DFT results

According to r²SCAN, BaO12Sr3Ti4 [P4/mmm, tetragonal] has a bandgap (r2SCAN, SOC not included) of 2.22 eV. When Ba0.25Sr0.75TiO3 (alloy, Pm-3m) is measured, the band gap is 3.4 eV (film, UV-vis spectrophotometry).
At the r²SCAN level, Co2HfMg [P4/mmm, tetragonal] shows an optical dielectric constant (real part, 633 nm) of 2.4 and an imaginary dielectric function ε2(633 nm) of 25.
At the r2SCAN+rVV10 level, Ag2Br8IK [P-1, triclinic] shows a magnitude of the Ag spin magnetic moment with spin-orbit coupling of 0.25 μ_B.
According to r²SCAN, Au4CuGa [Cmmm, orthorhombic] has an enthalpy of formation of -0.07 eV per atom.